rutile tin dioxide (space group P4_2/mnm) by PBE (remark: without LO-TO splitting) => top zone-centre optical mode 711 cm^-1 [experimental value: highest zone-centre phonon = 782 cm⁻¹ (rutile, single crystal, B2g)]
GeSiO4 (space group Cmmm) by PBE (remark: without LO-TO splitting) => top zone-centre optical mode 846 cm^-1
ZrSiO4 (zirconium silicate) (space group P2_1/c), fixed GeSiO4 cell by PBEsol (remark: without LO-TO splitting) => top zone-centre optical mode 1030 cm^-1 [experimental value: unstrained ZrSiO4 (zircon, tetragonal, I41/amd): highest zone-centre phonon = 1008 cm⁻¹ (Raman spectroscopy)]
ScInN2 (space group R-3m), -4.5% uniaxial strain along [0001], other dimensions held by optB88-vdW (remark: without LO-TO splitting) => top zone-centre optical mode 597 cm^-1
Li2Sn (space group Fm-3m) by PET-OMAD-S (machine-learned potential) (remark: without LO-TO splitting) => top zone-centre optical mode 272 cm^-1
SrHg (space group Pm-3m) by PBEsol (remark: without LO-TO splitting) => top zone-centre optical mode 91 cm^-1
VTe2, sheet by PBEsol (remark: without LO-TO splitting) => top zone-centre optical mode 302 cm^-1
rock salt vanadium nitride (space group Fm-3m) by GFN1-xTB (tight binding) (remark: without LO-TO splitting) => top zone-centre optical mode 350 cm^-1